First-principles data

Cs2KGaF6 (Fm-3m) | r2SCAN | ν (Hill average): 0.274 | longitudinal wave velocity of the polycrystalline aggregate: 3.851 km s⁻¹ | transverse acoustic velocity vT in polycrystalline form: 2.149 km s⁻¹ | Debye temperature derived from elastic moduli: 271.4 K
C40H60N2O6 (P-1), at 1 GPa | r2SCAN+D3(BJ) | mean atomic volume: 7.4 Å³ per atom [measured: C40H60N2O6 (P-1) at ambient pressure: volume = 8.25 Å³/atom (120 K, diffraction)]
Ag₂NiSnS₄ (I4̄, #82) | LDA (remark: doubtful: it includes the strain energy of another functional's geometry) | ΔEf: -0.30 eV atom⁻¹
C₂H₆Cl₅TaTe (Cmc2₁, #36) | r2SCAN+D3(BJ) (remark: without LO-TO splitting) | highest phonon wavenumber at q = 0 (without LO–TO splitting): 3186 1/cm
NaAg2PS4 (I-42m) | PBEsol | one-third of the trace of the high-frequency dielectric tensor: 6.175 | static refractive index n(0) averaged over directions: 2.485
GaAl₆NAs₆ (Cm, #8), +2.4% strain applied along the [100] axis | B1WC | calculated band-gap energy: 0.99 eV
Zr₂VS₄Se₂ (Cm, #8) | r2SCAN+D3(BJ) | theoretical density: 4.419 g/cm^3 | average nearest-neighbor distance: 2.493 angstrom | lattice constant a: 18.68 angstrom | lattice parameter b: 3.579 angstrom | c-axis length: 5.839 angstrom | ∠(a, c) of the conventional cell: 90.08 degrees
ZrS₂ (P6₃mc, #186), +1% (0001) biaxial strain | MACE-MPA-0+D3(BJ) (machine-learned potential) | E_strain: 2.325 meV atom⁻¹ | ⟨σ∥⟩ (tension positive): 1.619 GPa
Zr₂MoTe₆ (C2/m, #12) | r2SCAN+rVV10 | N(E) within ~0.2 eV of EF: 0.717 states/eV per atom
Cu₃BiO₄ (I4̄2m, #121) | PBEsol | mean atomic volume: 11.5 Å³ per atom
LaFe₄Al₈ (I4/mmm, #139), -2.25% (001) biaxial strain | PBEsol | εzz (z normal to the (001) plane): 0.944 %
Ag₂ZnSiS₂Te₂ (C2, #5) | PET-MAD-S 1.6 (machine-learned potential) | Voigt–Reuss–Hill shear modulus: 16.45 GPa | Young's modulus (Voigt–Reuss–Hill average): 44.66 GPa | Γ-point frequency of the computational cell's topmost phonon branch: 458.2 1/cm | energy relative to the Fmm2 ordering: -2.714 meV atom⁻¹ | ν (Hill average): 0.357 | longitudinal wave velocity of the polycrystalline aggregate: 3.783 km s⁻¹